First-principles data

At the PBE level, B2NP (R3m) (+2% biaxial strain in the (0001) plane) shows a volume per atom of 9.2 Å³/atom.
At the revPBE level, β-brass (CuZn) shows a volume per atom of 13.3 Å³/atom. In experiments on it, the volume is 12.77 Å³/atom (diffraction).
According to PBEsol, Ta2O5 (Pmmn) (+2.25% uniaxial strain along [010]) has a volume per atom of 14.0 Å³/atom. In experiments on unstrained Ta2O5 (Pmmm), the volume is 12.73 Å³/atom (diffraction).
According to PBEsol, β-NiZn (No. 221) has a volume per atom of 11.4 Å³/atom. Measurements on it find a volume of 12.30 Å³/atom (diffraction).